DFT-LDA gives the (10-10) surface of trigonal Rb2SnF6 (rubidium hexafluorostannate(IV)) (space group P-3m1) (21.4 Å thick) an electron affinity of 2.7 eV.

PBE+D3 predicts that a sheet of epsilon-InSe (space group P-6m2) (1 layer) has an electron affinity of 4.4 eV. In experiments on InSe (layered, R3m), the electron affinity is 4.45 eV (few layers).

DFT (PBEsol) predicts that the (11-20) surface of rhombohedral Y2ScAlO6 (space group R-3) (10.9 Å thick) has an electron affinity of 2.3 eV.

DFT (PBE) predicts that the (110) surface of 3C-carborundum (space group F-43m) (hydrogen-terminated film, 6.2 Å thick) has an electron affinity of 2.7 eV.

rSCAN gives a sheet of ZrSn2Se5S an electron affinity of 5.7 eV.

DFT (PBEsol) gives the (100) surface of monoclinic Zn2Sn2GeO8 (space group C2/m) (15.6 Å thick) an electron affinity of 5.5 eV.

revPBE predicts that the (100) surface of tetragonal HfSiSe (hafnium silicon selenide) (space group P4/nmm) (7.1 Å thick) has an electron affinity of 4.8 eV.

DFT (PBEsol) gives the (010) surface of monoclinic Ga3AlN2P2 (space group Cm) (5.3 Å thick) an electron affinity of 4.6 eV.

DFT (PBE) gives a neutral Te vacancy (next to 3 Bi and 3 Sn) in a sheet of SnBiSbTe4 (28-atom cell) (remark: doubtful) an electron affinity of 4.3 eV.

DFT (PBEsol) gives the (11-20) surface of In2AlP3 (space group P3m1) (8.1 Å film) an electron affinity of 4.1 eV.

vdW-DF-C09 gives the (11-20) surface of trigonal MgZn3O4 (space group P3m1) (4.9 Å thick) an electron affinity of 3.8 eV.

hybrid DFT (HSE06) predicts that the (010) surface of monoclinic Na3In2CoO6 (space group C2/m) (9.4 Å thick) has an electron affinity of 2.8 eV.

DFT (PBEsol) predicts that the (100) surface of tetragonal GaPO4 (gallium orthophosphate) (space group I-4) (4.9 Å thick) has an electron affinity of 5.2 eV.

DFT (r2SCAN) predicts that the (010) surface of orthorhombic Al3NPAs (space group Imm2) (3.7 Å thick) has an electron affinity of 3.5 eV.

DFT (r2SCAN) gives the (110) surface of tetragonal ScAlN2 (space group P4/mmm) (8.7 Å thick) an electron affinity of 1.9 eV.

HSE06@PBE gives the (010) surface of AgTlTe (space group Pnma) (9.9 Å film) an electron affinity of 3.4 eV.